Computed values

Compound & Symmetry & Theory & Volume [Å^3/atom] & measured \\
\hline
Hf4TiN5 & I4/mmm & PBEsol & 11.1 & - \\
monoclinic Hf₂SSe₂Te & Pm & r2SCAN+rVV10 & 26.4 & - \\
fluorite-type magnesium fluoride & - & PBEsol & 10.0 & MgF2 (P42/mnm): volume 10.73 Å³/atom (diffraction) \\
Ba3TiMoO8 & R3m & PBEsol & 16.5 & - \\